Simulation summary

| Compound | Symmetry | Case | expt. | Method | Result |
|---|---|---|---|---|---|
| K₂UO₄ (potassium uranate) | I4/mmm, no. 139 | +1% biaxial strain in the (100) plane | - | DFT (PBEsol) | calculated lowest direct bandgap 2.079 eV |
| wurtzite gallium phosphide | P6₃mc, no. 186 | - | GaP (wurtzite, P63mc): band gap 2.13 eV (nanostructure, 4 K) | PBEsol+D3 | calculated lowest direct bandgap 1.328 eV |
| AlGa₃Na₄O₈ | P1, no. 1 | on the lattice of Cu4AlGa3O8 | - | HSE06 hybrid DFT | calculated lowest direct bandgap 5.418 eV |
| In5AlSb6 | Pm | - | - | r²SCANh | calculated lowest direct bandgap 0.729 eV |
| ordered Sn₀.₅Si₂.₅N₄ | Pm, no. 6 | - | - | r2SCAN meta-GGA | calculated lowest direct bandgap 3.725 eV |
| C7H9NO2S | P1 | - | - | rMGGAC | calculated lowest direct bandgap 4.598 eV |
| Al₄BaS₈Sr | C222, no. 21 | +2% biaxial strain in the (100) plane | - | PBEsol+D3(BJ) | calculated lowest direct bandgap 3.728 eV |
| Pt₂S₃Se₃Sn | P3m1, no. 156 | - | - | HSE06+D3(BJ) | calculated lowest direct bandgap 1.564 eV |
| Be4CdSe5 | P3m1 | - | - | DFT (PBEsol) | calculated lowest direct bandgap 0.868 eV |
| ordered In₀.₂Sc₀.₈N | R-3m, no. 166 | - | - | r2SCAN meta-GGA | calculated lowest direct bandgap 1.796 eV |
| Sr₃As₂ (strontium arsenide) | R-3c, no. 167 | - | - | HSE06 hybrid DFT | calculated lowest direct bandgap 1.516 eV |
| Cd₅HgS₃Te₃ | Cm, no. 8 | - | - | HSE06 hybrid DFT | calculated lowest direct bandgap 1.106 eV |
| C₆F₄I₂ | P2₁/c, no. 14 | at 0.5 GPa | - | HSE12 | calculated lowest direct bandgap 4.402 eV |
| CO₂ (carbon dioxide) | P4₂/mnm, no. 136 | at 1 GPa | - | CAM-B3LYP | calculated lowest direct bandgap 12.03 eV |
| wolframite InTaO4 | P2/c | - | - | LDA (VWN) | calculated lowest direct bandgap 3.742 eV |
| PtSe₆SnTi | Cm, no. 8 | on the lattice of TiSnPtS6 | - | HSE06 hybrid DFT | calculated lowest direct bandgap 1.045 eV |
| C₈H₁₈N₄O₆ | P2₁/c, no. 14 | at 1 GPa | - | HSE06+D3(BJ) | calculated lowest direct bandgap 5.181 eV |
| geikielite (MgTiO3) | R-3 | -4.5% uniaxial strain along [0001] | unstrained MgTiO3 (R-3): band gap 3.7 eV (298 K) | B3PW91 | calculated lowest direct bandgap 5.628 eV |
| Ga₃InPSb₃ | Amm2, no. 38 | -3% biaxial strain in the (100) plane | - | PBE0 | calculated lowest direct bandgap 1.166 eV; median energy of optical excitations 4.823 eV |
| Ba2SrSn2O7 | I4/mmm | at 5 GPa | - | HSE06 hybrid DFT | calculated lowest direct bandgap 4.561 eV |
| cubic CsPbCl3 | Pm-3m | +2% uniaxial strain along [110] | - | r2SCAN meta-GGA | calculated lowest direct bandgap 2.409 eV |
| C₄H₃N₃ | Pc, no. 7 | +3% uniaxial strain along [001] | - | DFT-LDA | calculated lowest direct bandgap 4.416 eV |
| Mg₂S₂SeZn | I4mm, no. 107 | - | - | rSCAN | calculated lowest direct bandgap 2.095 eV |
| BN₄PSi | R3, no. 146 | - | - | DFT (PBEsol) | calculated lowest direct bandgap 4.533 eV |
| Ag₂LiSe₄Ta | I-4, no. 82 | -1.5% uniaxial strain along [100] | - | HSE06 hybrid DFT | calculated lowest direct bandgap 2.513 eV; strain energy 0.493 meV atom⁻¹; uniaxial stress (tension positive) -0.372 GPa |
| GeHgS | Pmn2₁, no. 31 | - | - | r2SCAN meta-GGA | calculated lowest direct bandgap 1.208 eV |
| BiLi₂O₆Ta | R3, no. 146 | +1.5% shear strain between [0001] and [11-20] | - | HSE06 hybrid DFT | calculated lowest direct bandgap 3.161 eV; median energy of optical excitations 7.526 eV |
| S | Pnnm | - | - | r²SCAN+D3(BJ) | calculated lowest direct bandgap 2.555 eV |
| Rb2CdGeTe4 | I-42m | - | - | CAM-B3LYP | calculated lowest direct bandgap 4.321 eV |
| tetragonal barium molybdate | - | -3% uniaxial strain along [100] | unstrained BaMoO4 (scheelite, I41/a): optical gap 4.47 eV (powder, ball-milled 30 min at 850 rpm, crystallite size 27 nm, UV-Vis absorption) | vdW-DF2 | calculated lowest direct bandgap 4.053 eV |
| SnGe2SeTe2 | Cm | - | - | HSE06@PBE | calculated lowest direct bandgap 0.727 eV |
| coesite (silica) | - | +1.6% biaxial strain in the (010) plane, other dimensions held | unstrained SiO2 (P42/mnm): optical gap 8.75 eV (single crystal, 290 K, optical absorption threshold) | DFT (PBEsol) | calculated lowest direct bandgap 5.498 eV |